[SevenNet-0 (machine-learned potential)] V₄AlSe₈ (F-43m): shear modulus (Hill average) = 27.40 GPa, Young's modulus (Hill average) = 70.38 GPa, elastic constant C11 = 85.18 GPa, elastic constant C12 = 39.03 GPa, elastic constant C44 = 30.73 GPa
[PET-MAD-S 1.6 (machine-learned potential)] L12 LaSn₃ (Pm-3m): shear modulus (Hill average) = 20.60 GPa, Young's modulus (Hill average) = 54.06 GPa, elastic constant C11 = 68.63 GPa, elastic constant C12 = 37.48 GPa, elastic constant C44 = 24.85 GPa, Poisson's ratio (Hill average) = 0.312 [measured: Young's modulus 64 GPa (nanoindentation), C11 70.5 GPa (295 K, inelastic neutron scattering), C12 42 GPa (295 K, inelastic neutron scattering), C44 33.5 GPa (295 K, inelastic neutron scattering)]
[PBEsol] ordered ZnSe₀.₂₅S₀.₇₅ (P-43m): shear modulus (Hill average) = 32.85 GPa, Young's modulus (Hill average) = 86.26 GPa, elastic constant C11 = 103.7 GPa, elastic constant C12 = 63.45 GPa, elastic constant C44 = 45.66 GPa
[PBEsol] Y₂O₃ (Pbcn): shear modulus (Hill average) = 69.60 GPa, Young's modulus (Hill average) = 181.9 GPa [measured: Y2O3 (Ia-3): shear modulus 67 GPa, Young's modulus 174 GPa (ceramic)]
[PET-OMAD-S+D3(BJ) (machine-learned potential)] Sc₂SeTe₂ (R3m): shear modulus (Hill average) = 26.81 GPa, Young's modulus (Hill average) = 66.50 GPa, elastic constant C11 = 90.97 GPa, elastic constant C12 = 22.69 GPa, elastic constant C13 = 21.79 GPa, elastic constant C33 = 72.09 GPa
[GFN1-xTB (tight binding)] SnGe (F-43m): shear modulus (Hill average) = 22.62 GPa, Young's modulus (Hill average) = 60.80 GPa, elastic constant C11 = 86.43 GPa, elastic constant C12 = 54.32 GPa, elastic constant C44 = 28.45 GPa
[PET-OMAD-S (machine-learned potential)] Cs₄HgP₂ (R-3m): shear modulus (Hill average) = 6.23 GPa, Young's modulus (Hill average) = 16.38 GPa, elastic constant C11 = 23.33 GPa, elastic constant C12 = 10.36 GPa, elastic constant C13 = 8.02 GPa, elastic constant C33 = 34.76 GPa
[MACE-MPA-0 (machine-learned potential)] hcp Ni (P6₃/mmc): shear modulus (Hill average) = 83.71 GPa, Young's modulus (Hill average) = 220.9 GPa, elastic constant C11 = 331.7 GPa, elastic constant C12 = 166.6 GPa, elastic constant C13 = 118.0 GPa, elastic constant C33 = 364.7 GPa [measured: Ni (Fm-3m): shear modulus 79.3 GPa (cold drawn), Young's modulus 214 GPa (cold drawn)]
[MACE-MPA-0 (machine-learned potential)] Ti₃Cu₂Al₂ (I4mm): shear modulus (Hill average) = 60.49 GPa, Young's modulus (Hill average) = 157.1 GPa, elastic constant C11 = 181.7 GPa, elastic constant C12 = 87.69 GPa, elastic constant C13 = 110.2 GPa, elastic constant C33 = 192.8 GPa
[SevenNet-0 (machine-learned potential)] Sc₂GaAlO₆ (R3), constrained to the Sc₂InAlO₆ lattice: shear modulus (Hill average) = 54.58 GPa, Young's modulus (Hill average) = 140.7 GPa, elastic constant C11 = 247.0 GPa, elastic constant C12 = 102.3 GPa, elastic constant C13 = 38.94 GPa, elastic constant C33 = 177.7 GPa
[optB88-vdW] antiperovskite Sr₃PbO (Pm-3m): shear modulus (Hill average) = 37.20 GPa, Young's modulus (Hill average) = 87.99 GPa, elastic constant C11 = 91.93 GPa, elastic constant C12 = 23.32 GPa, elastic constant C44 = 39.27 GPa, Poisson's ratio (Hill average) = 0.182
[r²SCAN] In2GaSb2As (Imm2): shear modulus (Hill average) = 26.60 GPa, Young's modulus (Hill average) = 67.75 GPa, Poisson's ratio (Hill average) = 0.274, Vickers hardness (empirical estimate) = 4.016 GPa, longitudinal speed of sound in a polycrystal = 3.922 km/s, transverse speed of sound in a polycrystal = 2.189 km/s
[PBE] w-InN (remark: doubtful): shear modulus (Hill average) = 47.64 GPa, Young's modulus (Hill average) = 125.0 GPa, elastic constant C11 = 181.1 GPa, elastic constant C12 = 85.28 GPa, elastic constant C13 = 70.67 GPa, elastic constant C33 = 183.1 GPa [measured: C12 104 GPa (298 K); InN (P63mc): C11 225 GPa (film, grazing-incidence inelastic x-ray scattering), C13 108 GPa (film, grazing-incidence inelastic x-ray scattering), C33 265 GPa (film, grazing-incidence inelastic x-ray scattering)]
[MACE-MPA-0 (machine-learned potential)] cubic BaTiO₃ (Pm-3m), under 4 GPa pressure: shear modulus (Hill average) = 113.2 GPa, Young's modulus (Hill average) = 283.5 GPa, elastic constant C11 = 317.0 GPa, elastic constant C12 = 126.9 GPa, elastic constant C44 = 127.3 GPa, Poisson's ratio (Hill average) = 0.252 [measured: BaTiO3 (P4mm) at ambient pressure: Poisson's ratio 0.31 (polycrystal); BaTiO3 (cubic, Pm-3m) at ambient pressure: Young's modulus 120 GPa (ceramic, above Tc), C11 214 GPa, C12 140 GPa, C44 108 GPa (single crystal, paraelectric phase); BaTiO3 (tetragonal, P4mm) at ambient pressure: shear modulus 67 GPa (polycrystal, 293 K, isotropic average from single-crystal data)]
[rigid-ion Morse (force field)] Zn₂SnGeO₆ (R3): shear modulus (Hill average) = 108.9 GPa, Young's modulus (Hill average) = 278.6 GPa, elastic constant C11 = 362.3 GPa, elastic constant C12 = 133.2 GPa, elastic constant C13 = 133.8 GPa, elastic constant C33 = 364.0 GPa
[PET-OMat-S (machine-learned potential)] Fe3Pb2 (R-3m): shear modulus (Hill average) = 31.90 GPa, Young's modulus (Hill average) = 83.69 GPa, elastic constant C11 = 128.5 GPa, elastic constant C12 = 70.59 GPa, elastic constant C13 = 41.39 GPa, elastic constant C33 = 111.3 GPa
[PET-OMat-S (machine-learned potential)] CeLaFe₄ (F-43m): shear modulus (Hill average) = 17.60 GPa, Young's modulus (Hill average) = 48.90 GPa, elastic constant C11 = 91.58 GPa, elastic constant C12 = 64.41 GPa, elastic constant C44 = 20.93 GPa, Poisson's ratio (Hill average) = 0.389
[MACE-MPA-0 (machine-learned potential)] TaWCo₆ (P-6m2): shear modulus (Hill average) = 110.0 GPa, Young's modulus (Hill average) = 286.9 GPa, elastic constant C11 = 407.0 GPa, elastic constant C12 = 170.5 GPa, elastic constant C13 = 151.6 GPa, elastic constant C33 = 437.8 GPa
[SevenNet-l3i5 (machine-learned potential)] HfVCN (P3m1): shear modulus (Hill average) = 115.8 GPa, Young's modulus (Hill average) = 306.7 GPa, elastic constant C11 = 443.0 GPa, elastic constant C12 = 214.5 GPa, elastic constant C13 = 194.8 GPa, elastic constant C33 = 527.8 GPa
[SevenNet-l3i5 (machine-learned potential)] Hf₄CrCN₄ (R3m): shear modulus (Hill average) = 71.21 GPa, Young's modulus (Hill average) = 193.8 GPa, elastic constant C11 = 368.5 GPa, elastic constant C12 = 215.0 GPa, elastic constant C13 = 170.2 GPa, elastic constant C33 = 283.4 GPa
[EAM (force field)] Fe₂CoNi (Cmmm): shear modulus (Hill average) = 46.39 GPa, Young's modulus (Hill average) = 125.4 GPa, Poisson's ratio (Hill average) = 0.352, longitudinal speed of sound in a polycrystal = 4.924 km/s, transverse speed of sound in a polycrystal = 2.353 km/s, elastic Debye temperature = 350.5 K
[PET-MAD-S 1.6 (machine-learned potential)] Zr₂TiPdSi₄ (Pm): shear modulus (Hill average) = 54.07 GPa, Young's modulus (Hill average) = 138.5 GPa
[MACE-MPA-0 (machine-learned potential)] PdCuTi₄ (P4/mmm): shear modulus (Hill average) = 19.57 GPa, Young's modulus (Hill average) = 54.69 GPa, elastic constant C11 = 130.3 GPa, elastic constant C12 = 59.08 GPa, elastic constant C13 = 81.64 GPa, elastic constant C33 = 94.87 GPa
[r²SCAN] InAl₂As₃ (P3m1), constrained to the InAl₂Sb₃ lattice: shear modulus (Hill average) = 26.76 GPa, Young's modulus (Hill average) = 52.74 GPa, elastic constant C11 = 53.25 GPa, elastic constant C12 = 0.43 GPa, elastic constant C13 = -2.83 GPa, elastic constant C33 = 57.69 GPa
[PBEsol+U] zinc-blende MgO, constrained to the ZnO lattice: shear modulus (Hill average) = 45.54 GPa, Young's modulus (Hill average) = 121.3 GPa, elastic constant C11 = 146.1 GPa, elastic constant C12 = 107.3 GPa, elastic constant C44 = 79.64 GPa [measured: unstrained MgO (cubic, Fm-3m): Young's modulus 320 GPa; unstrained MgO (periclase, Fm-3m): shear modulus 130.8 GPa (298 K)]
[PET-OMat-S (machine-learned potential)] MoAg (P4/mmm): shear modulus (Hill average) = 45.39 GPa, Young's modulus (Hill average) = 124.6 GPa, Poisson's ratio (Hill average) = 0.372, longitudinal speed of sound in a polycrystal = 4.643 km/s, transverse speed of sound in a polycrystal = 2.094 km/s, elastic Debye temperature = 277.0 K
[MACE-MPA-0 (machine-learned potential)] ordered Sn₂.₂₅Si₀.₇₅O₄ (C222): shear modulus (Hill average) = 24.26 GPa, Young's modulus (Hill average) = 65.12 GPa, Poisson's ratio (Hill average) = 0.342, longitudinal speed of sound in a polycrystal = 4.248 km/s, transverse speed of sound in a polycrystal = 2.080 km/s, elastic Debye temperature = 282.7 K
[PET-OMat-S (machine-learned potential)] VReIr6 (P-6m2): shear modulus (Hill average) = 195.8 GPa, Young's modulus (Hill average) = 497.9 GPa, elastic constant C11 = 635.8 GPa, elastic constant C12 = 243.1 GPa, elastic constant C13 = 197.1 GPa, elastic constant C33 = 723.3 GPa
[MACE-MPA-0 (machine-learned potential)] Mg₂HfSiO₆ (Cc): shear modulus (Hill average) = 49.75 GPa, Young's modulus (Hill average) = 128.1 GPa, Poisson's ratio (Hill average) = 0.287, longitudinal speed of sound in a polycrystal = 5.769 km/s, transverse speed of sound in a polycrystal = 3.151 km/s, elastic Debye temperature = 461.7 K
[PET-OMat-S+D3(BJ) (machine-learned potential)] CuPt-ordered GaP₀.₅As₀.₅: shear modulus (Hill average) = 44.12 GPa, Young's modulus (Hill average) = 110.5 GPa, elastic constant C11 = 141.4 GPa, elastic constant C12 = 46.22 GPa, elastic constant C13 = 36.05 GPa, elastic constant C33 = 151.3 GPa
[PET-OMat-S (machine-learned potential)] HfVN₂ (P-3m1): shear modulus (Hill average) = 134.0 GPa, Young's modulus (Hill average) = 337.4 GPa, elastic constant C11 = 378.0 GPa, elastic constant C12 = 69.68 GPa, elastic constant C13 = 197.9 GPa, elastic constant C33 = 515.9 GPa
[PET-OMAD-S (machine-learned potential)] Ga₅P₂Bi₃ (Imm2): shear modulus (Hill average) = 24.68 GPa, Young's modulus (Hill average) = 63.65 GPa, Poisson's ratio (Hill average) = 0.290, longitudinal speed of sound in a polycrystal = 3.565 km/s, transverse speed of sound in a polycrystal = 1.940 km/s, elastic Debye temperature = 216.7 K